r²SCAN predicts that chalcopyrite copper indium diselenide (I4̄2d, #122) has a volume of 24.6 Å3/atom. Experimentally, it has a volume of 24.30 Å³/atom (293 K, diffraction).